Computed values

Zn5CN2 in P3, no. 143; r2SCAN+rVV10; volume: 12.5 Å³ per atom
La5Ga2O2 in Ima2, no. 46; r2SCAN meta-GGA; volume: 26.8 Å³ per atom
CoAgAs in P21/m, no. 11; r2SCAN+rVV10; volume: 14.6 Å³ per atom
HfTi2O5 in Cmc21, no. 36; r2SCAN+U; volume: 12.8 Å³ per atom
Ti2WO7 in P-1, no. 2, spin polarization neglected; r2SCAN+rVV10; volume: 10.8 Å³ per atom
NiSi2S5 in C2/m, no. 12; r2SCAN+rVV10; volume: 21.4 Å³ per atom
PtTe in P42/mmc; r2SCAN meta-GGA; volume: 26.6 Å³ per atom [observed: PtTe (P63/mmc): volume = 19.93 Å³/atom (diffraction)]
HfSn3O5 in C2/m, no. 12; r2SCAN+rVV10; volume: 15.9 Å³ per atom
Cu2InGaS4 in I-42m, no. 121; r2SCAN meta-GGA; volume: 19.8 Å³ per atom
Ga2GeTe4 in Fd-3m, no. 227; r2SCAN+rVV10; volume: 29.2 Å³ per atom
Ti2Mn3Al in P63/mmc, no. 194; r2SCAN meta-GGA; volume: 14.6 Å³ per atom
MgNb2N4 in C2/m, no. 12; r2SCAN meta-GGA; volume: 11.9 Å³ per atom
Ag2TiWO6 in Imma, no. 74, spin polarization neglected; r2SCAN meta-GGA; volume: 13.3 Å³ per atom
In3O2 in Cmme, no. 67; r2SCAN meta-GGA; volume: 22.4 Å³ per atom
CrC3O6 in R-3; r2SCAN+U+rVV10; volume: 15.0 Å³ per atom
TiNi2Si2Bi in Pmn21, no. 31; r2SCAN meta-GGA; volume: 16.4 Å³ per atom
Ru2SO6 in P-1, no. 2; r2SCAN+rVV10; volume: 12.1 Å³ per atom
Ca2Gd2O5 in P63/mmc, no. 194; r2SCAN meta-GGA; volume: 16.7 Å³ per atom
ScAs3Se6 in P-1, no. 2; r2SCAN+rVV10; volume: 24.5 Å³ per atom
Li7CdMn6Se7Br7 in P3, no. 143; r2SCAN+U+rVV10; volume: 25.6 Å³ per atom
Pt2Cd2In3 in Cmc21, no. 36; r2SCAN meta-GGA; volume: 22.8 Å³ per atom
SrTiO in P4/nmm, no. 129; r2SCAN meta-GGA; volume: 17.5 Å³ per atom
GaSnNO4 in Pmn21; r2SCAN+rVV10; volume: 12.4 Å³ per atom
HfFeP in Pnma, no. 62; r2SCAN meta-GGA; volume: 14.1 Å³ per atom